Calculated properties

Compound; Symmetry; experimental value; Functional; Atomic volume [Å³/atom]
trigonal SnTl2ZnSr2; P3m1, #156; -; r²SCAN; 29
monoclinic VTi2Li2N5; Cm, #8; -; r²SCAN; 9
tetragonal GaZn4Mn4; I4/mmm, #139; -; r²SCAN; 14
tetragonal OsCrSr2O6; I4/m, #87; -; r²SCAN+U; 12
tetragonal Ni15MgGe4; P4/mmm, #123; -; r²SCAN; 11
YMgAuO3; R3m; -; r²SCAN; 15
orthorhombic Ti4CO2; Pnma, #62; -; r²SCAN+rVV10; 11
triclinic Re2MoNaO6; P-1, #2; -; r²SCAN; 13
triclinic Sn2Ga2O3; P-1, #2; -; r²SCAN+rVV10; 15
monoclinic Ba2MnO6H6; P21/c, #14; volume 11.10 Å³/atom (298 K, diffraction); r²SCAN+U; 11
CaYPt2; Cmcm; -; r²SCAN; 23
MnPdSi; Pnma; -; r²SCAN; 14